At the PBEsol level, Ag2GaBSe4 in I-4 shows a lattice parameter along the a axis of 5.773 Å, a c-axis length of 10.28 Å, a density of 5.938 g cm⁻³, an avg. NN distance r_NN of 2.249 Å and a mean shortest distance from Se to any other atom of 2.070 Å.

According to PBEsol, TiRu2 in Cmmm has a lattice parameter along the a axis of 3.856 Å, a length of lattice vector b of 11.79 Å, a c-axis length of 3.707 Å, a density of 9.850 g cm⁻³ and an avg. NN distance r_NN of 2.626 Å.

According to r2SCAN, NiSnSb in F-43m has a lattice parameter along the a axis of 6.309 Å, a density of 7.913 g cm⁻³ and an avg. NN distance r_NN of 2.732 Å.

According to r2SCAN, HfTaPd10 in C2/m has a lattice parameter along the a axis of 7.965 Å, a length of lattice vector b of 7.962 Å, a c-axis length of 6.144 Å, a density of 12.83 g cm⁻³, an avg. NN distance r_NN of 2.731 Å and a lattice angle β of the conventional cell of 108.9 degrees.

At the r2SCAN level, Sc2SnGeO7 in Cm shows a lattice parameter along the a axis of 6.559 Å, a length of lattice vector b of 8.836 Å, a c-axis length of 5.178 Å, a density of 4.449 g cm⁻³, an avg. NN distance r_NN of 1.873 Å and a lattice angle β of the conventional cell of 102.0 degrees.

According to r2SCAN, BaMgAu in P4/nmm has a lattice parameter along the a axis of 4.484 Å, a c-axis length of 9.116 Å, a density of 6.496 g cm⁻³ and an avg. NN distance r_NN of 3.014 Å.

In the lab, KH2N (P21/m) shows a = 4.586, b = 3.904, c = 6.223 Å (on the paper's own axes) and a density of 1.64 g/cm³ (298 K). At the PBEsol level, KH2N in P2_1/m shows a lattice parameter along the a axis of 4.526 Å, a length of lattice vector b of 3.699 Å, a c-axis length of 6.121 Å, a density of 1.801 g cm⁻³, an avg. NN distance r_NN of 1.463 Å and a lattice angle β of the conventional cell of 97.46 degrees.

At the HSE06 level, cesium hexachloroniobate(V) in R-3 (pressurized to 8 GPa) shows a lattice parameter along the a axis of 8.783 Å, a c-axis length of 8.224 Å, a density of 3.976 g cm⁻³, an avg. NN distance r_NN of 2.450 Å, a shortest Nb nearest-neighbour distance of 2.323 Å and a maximum first-shell bond length around niobium of 2.323 Å.

At the r2SCAN+D3(BJ) level, Se2S in C2 (-1.2% biaxial strain parallel to (010)) (remark: doubtful: two programs disagree under rev-vdW-DF2) shows a lattice parameter along the a axis of 7.242 Å and a length of lattice vector b of 4.539 Å.

At the r2SCAN level, AgIn2SbTe2 in I-4m2 shows a lattice parameter along the a axis of 4.601 Å, a c-axis length of 19.57 Å, a density of 5.728 g cm⁻³ and an avg. NN distance r_NN of 2.807 Å.

According to r2SCAN, HgHfCl6 in R-3 (uniaxial [0001] strain of +3%) has a lattice parameter along the a axis of 6.310 Å, a c-axis length of 18.06 Å, a density of 4.735 g cm⁻³, an avg. NN distance r_NN of 2.490 Å, a shortest Cl nearest-neighbour distance of 2.461 Å and a maximum first-shell bond length around chlorine of 2.697 Å.

According to HSE06, K2BaSnI6 in R3 (uniaxial [11-20] strain of -0.8%) has a lattice parameter along the a axis of 8.724 Å, a c-axis length of 22.68 Å, a density of 3.671 g cm⁻³, an avg. NN distance r_NN of 3.289 Å, a shortest Ba nearest-neighbour distance of 3.424 Å and a maximum first-shell bond length around barium of 3.473 Å.

Measurements on BaMn2Bi2 (I4/mmm) find a = 4.49, c = 14.687 Å (ThCr2Si2-type tetragonal, 300 K, powder XRD). At the r2SCAN level, BaMn2Bi2 in I4/mmm shows a lattice parameter along the a axis of 4.510 Å, a c-axis length of 14.75 Å, a density of 7.364 g cm⁻³, an avg. NN distance r_NN of 3.021 Å, a shortest Mn nearest-neighbour distance of 2.840 Å and a maximum first-shell bond length around manganese of 3.189 Å.

In experiments on FeC2N2S2 (C2/m), a = 10.63, b = 3.742, c = 6.168 Å (10 K, neutron powder diffraction, on the paper's own axes). According to r2SCAN+rVV10, FeC2N2S2 in C2/m (uniaxial [100] strain of +0.75%) (remark: not the ground state) has a lattice parameter along the a axis of 10.62 Å, a length of lattice vector b of 3.679 Å, a c-axis length of 6.093 Å, a density of 2.473 g cm⁻³, an avg. NN distance r_NN of 1.423 Å and a shortest S nearest-neighbour distance of 1.643 Å.

At the PBEsol level, Mg2GaSi in C2 shows a lattice parameter along the a axis of 4.078 Å, a length of lattice vector b of 9.588 Å, a c-axis length of 3.897 Å, a density of 3.191 g cm⁻³, an avg. NN distance r_NN of 2.584 Å and an average distance from Si to its 9 nearest neighbors of 2.777 Å.

In experiments on unstrained SnO2 (P42/mnm), a = 4.74, c = 3.187 Å (powder, room-temperature XRD). In experiments on unstrained SnO2 (cassiterite, P42/mnm), the density is 6.95 g/cm³ (single crystal). At the r2SCAN level, tetragonal rutile tin dioxide (-1% biaxial strain parallel to (110)) shows a lattice parameter along the a axis of 4.752 Å, a c-axis length of 3.176 Å, a density of 6.981 g cm⁻³, an avg. NN distance r_NN of 2.049 Å, a shortest Sn nearest-neighbour distance of 2.039 Å and a maximum first-shell bond length around tin of 2.065 Å.